DFT results

r2SCAN run on Os2LiKO6 [P63/mmc, #194] finished: FM stabilisation energy against the most favourable competing order = -101 meV per magnetic atom
PBE run on HfPbF7 [Pm, #6] finished: net spin moment = 0.0 μ_B/atom
r2SCAN+U run on W2NaO6 [P4/mmm, #123] finished: D_calc = 7.14 g/cm³, energy relative to the most stable decomposition products = -2 meV per atom, DOS at the Fermi level = 0.12 per eV per atom
r2SCAN run on RhTi3 [Pm-3n, #223] finished: ΔH_f = -0.4 eV per atom
r2SCAN+D4 run on Lu(OH)3 [P63/m] finished: D_calc = 6.61 g/cm³, energy relative to the most stable decomposition products = 5 meV per atom
r2SCAN run on TlAu2C3N3 [R3m, #160] finished: net spin moment = 0.0 μ_B/atom
r2SCAN run on Ir2GdB2 [Fddd, #70] finished: mean atomic volume = 15 Å3/atom [measured: volume 14.56 Å³/atom (diffraction)]
an optimally tuned hybrid (PBE-based) run on CsCaCl3 [R-3c] finished: tuned short-range exact-exchange admixture = 49.1 %, spatial spread of the Wannier orbital on which the hybrid functional is tuned = 1.72 Å²
r2SCAN run on CuIrMg2 [Fm-3m, #225] finished: mean atomic volume = 15 Å3/atom
HSE06 run on PtK2S2 [Immm, #71] finished: ΔH_f = -1.1 eV per atom
PBE run on LaBiTiO6 [P312] finished: ΔH_f = -2.3 eV per atom
r2SCAN run on GaEuBS4 [I222, #23] finished: net spin moment = 1.0 μ_B/atom
r2SCAN run on CuVO3 [C2/m] finished: net spin moment = 0.0 μ_B/atom
r2SCAN run on Be3MgO4 [P-43m, #215] finished: D_calc = 2.98 g/cm³, energy relative to the most stable decomposition products = 179 meV per atom
LDA run on Na2PdSb2 [Cmcm] finished: theoretical E_gap = 0.0 eV
PBEsol run on L10 CuNi finished: net spin moment = 0.0 μ_B/atom
r2SCAN run on hexagonal-diamond Ge [P63/mmc] finished: theoretical E_gap = 0.1 eV
PBE run on Rb3I2Cl3 [Cmcm, #63] finished: net spin moment = 0.0 μ_B/atom
r2SCAN run on α-GeTe [R3m] finished: high-frequency dielectric constant ε_∞ (r2SCAN) = 37.41 [measured: electronic permittivity 36 (295 K)]
LDA run on Heusler AlVFe2 finished: D_calc = 7.23 g/cm³, DOS at the Fermi level = 0.08 per eV per atom
PBE+MBD-FI run on HgI2 [Cmc21], scheme: MBD-FI, parts: molecules finished: atomic volume (PBE+MBD-FI) = 42.33 Å3/atom, PBE+MBD-FI lattice energy = 64.2 kJ/mol [measured: volume 40.75 Å³/atom (diffraction)]
r2SCAN+U run on OsFeCl6 [R-3, #148] finished: energy relative to the most stable decomposition products = 71 meV per atom
a learned potential, which relaxed it where DFT didn't run on AlAsTe3 [P21/m, #11] finished: volume after relaxation with a machine-learning potential only = 30.88 Å3/atom, formation energy E_f from a purely MLIP-based relaxation = -0.241 eV per atom, ML-predicted energy above hull at the ML-relaxed geometry = 50 meV per atom
r2SCAN+U run on anatase TiO2 [I41/amd, #141] finished: ΔH_f = -3.3 eV per atom [measured: formation enthalpy -939.7 kJ/mol (anatase, 298 K)]